monoclinic TiSb₂ (titanium antimonide) (C2/m)
functional: GGA-PBEsol
shear modulus: 44 GPa
Young's modulus: 114 GPa

ZnTa2O6 (R3)
functional: GGA-PBEsol
formation energy: -2.55 eV per atom

orthorhombic Ni₃GeSbAs (Cmcm)
functional: r²SCAN
calculated band gap: 0.00 eV

tetragonal AgBiF₄ (silver bismuth fluoride) (P4/mmm)
functional: r²SCAN0
net magnetic moment: 0.00 μB per atom

triclinic Cu₃MoO₄ (copper molybdenum oxide) (P1̄)
functional: r²SCAN+U
calculated least direct gap: 0.69 eV

Cs3Sc8S12 (P2/m)
functional: r²SCAN
net magnetic moment: 0.00 μB per atom

orthorhombic Ca₂AuSi₃ (calcium gold silicide) (Fmmm), v_Ca× defect, Ca-rich
functional: r²SCAN
formation energy: 3.43 eV

rhombohedral Sn₄SbTe₂ (R3̄m), no spin
functional: r²SCAN
volume: 33.6 Å³ per atom

monoclinic Cs₂Na₂SnSi₁₁As₁₀P₂ (Pm)
functional: HSE
calculated least direct gap: 1.99 eV

tetragonal KMg₂HTe₂ (P4/mmm)
functional: r²SCAN+rVV10
density: 3.75 g/cm³
energy above competing phases: 41 meV/atom
cohesive energy: 2.87 eV/atom

monoclinic Mg₂Au₃SbO₆ (C2/m)
functional: G0W0 with the Wannier-Mott model (from r²SCAN)
remark: estimated for the indirect exciton, with the direct one at 1.80 eV, and with the binding by the Wannier-Mott model
calculated optical gap by G0W0 and the Bethe-Salpeter equation: 1.59 eV

tetragonal NaCa₃Dy₂Ru₆AlSi₅ (P4mm)
functional: r²SCAN
density: 5.62 g/cm³
energy above competing phases: 41 meV/atom
states at Fermi level: 0.48 per eV per atom

monoclinic Ba₅LaTh₂₅P₃₂ (barium lanthanum thorium phosphide) (P2/m)
functional: GGA-PBEsol
volume: 26.4 Å³ per atom

rhombohedral Cd₂SeS (R3̄m)
functional: HSE
calculated least direct gap: 0.76 eV
calculated band gap with spin-orbit coupling: 0.50 eV

Fe2N (P-1)
functional: r²SCAN
largest atomic moment: 2.90 μB
magnetisation: 1.19 T
size of the spin polarisation at Fermi level: 33 %
lead of parallel spins over the best other order: -46 meV per magnetic atom
lab value: Fe2N (Pbcn): ordered moment = 0.06 μB (for Fe, average moment per Fe); Fe2N (ζ, Pbcn): saturation moment per atom = 0.033 μB (0 K)

ScAl4N5 (P63mc)
functional: HSE
calculated least direct gap: 4.61 eV
lab value: Sc0.20Al0.80N (wurtzite, P63mc): band gap = 5.4 eV (film, optical absorption)